Computed values

* orthorhombic Cu7Ag2NiPt2 (Pmmm), P = 16 GPa: DFT (PBEsol) volume 12 Å³ per atom
* cubic Sr4GeBr4 (P-43m): DFT-LDA volume 38 Å³ per atom
* monoclinic ordered Ga1.5Al0.5O3 (Cm), (010) in-plane biaxial strain of -1.5%: DFT (PBEsol) volume 10 Å³ per atom
* rhombohedral ordered Cd0.2Hg0.2Zn0.6S (R3m): Stillinger-Weber (force field) volume 22 Å³ per atom
* anti-Ruddlesden–Popper Ca4As2O (I4/mmm): DFT-LDA volume 21 Å³ per atom
* monoclinic Sn2GeGa (Cm): DFT (PBEsol) volume 22 Å³ per atom
* trigonal ordered Ga0.75Al0.25N (P3m1): PET-MAD-S 1.6 (machine-learned potential) volume 11 Å³ per atom
* rhombohedral In2Co3Te2 (R-3m), spin-unpolarized: DFT (r2SCAN) volume 19 Å³ per atom
* tetragonal Au2Mn (I4/mmm), (001) in-plane biaxial strain of +1.6%: DFT (PBEsol) volume 16 Å³ per atom
* cubic WMg3S6 (Fm-3m): DFT (PBEsol) volume 21 Å³ per atom
* orthorhombic ordered WSe1.5Te0.5 (Pmn2_1): PBE+D3(BJ) volume 21 Å³ per atom
* hexagonal NiPtCo6 (P-6m2), uniaxially strained by +2% along [11-20]: PET-OMat-S (machine-learned potential) volume 12 Å³ per atom
* wurtzite gallium arsenide: revPBE volume 25 Å³ per atom; vs measured: GaAs (F-43m): volume = 22.59 Å³/atom (diffraction)
* trigonal Al3N2Sb (P3m1): DFT (PBEsol) volume 15 Å³ per atom
* monoclinic AlInSe2Te (Cm), uniaxially strained by -0.75% along [100]: PBE+D3(BJ) volume 25 Å³ per atom
* orthorhombic ordered In0.5Al0.5Sb (Pmc2_1): DFT (PBEsol) volume 32 Å³ per atom